Simulation summary

compound, space group, functional, remark, E_f [eV per atom], measured
ordered CdSe0.75S0.25, P-43m, DFT-r2SCAN, -, -0.76, -
Pt8Ge3Si5, Cm, PET-MAD-S 1.6 (machine-learned potential), -, -0.60, -
ordered Zr0.5Ti0.5Se0.5S1.5, Amm2, MACE-MPA-0 (machine-learned potential), -, -1.23, -
ordered KMg0.5Zn0.5F3, Fm-3m, DFT-r2SCAN, doubtful: it includes the strain energy of another functional's geometry, -3.19, -
β-MoB, Cmcm, DFT-PBEsol, -, -0.55, "MoB (I41/amd): formation enthalpy = -103.9 kJ/mol, or -0.5384 eV/atom (powder, 298 K)"
TiMoN2, P-6m2, DFT-PBE, doubtful: it includes the strain energy of another functional's geometry, -1.22, -
berlinite-type GaPO4, -, DFT-r2SCAN, -, -2.31, formation enthalpy = -1413 kJ/mol (trigonal)
ordered Sb2Se1.5S1.5, P2/m, PBEsol+D3(BJ), doubtful: it includes the strain energy of another functional's geometry, -0.31, -
anti-NiAs-type NbN, -, DFT (LDA), doubtful: it includes the strain energy of another functional's geometry, -1.55, NbN (phase not stated): formation enthalpy = -59 kcal/mol (298 K)
Hf6W6Bi3Sb, R3, DFT-PBE, -, 0.30, -
BaGaAu4, P6/mmm, DFT (LDA), -, -0.30, -
ordered Al0.75Ga0.25As0.5Sb0.5, Pm, SCAN, doubtful: it includes the strain energy of another functional's geometry, -0.33, -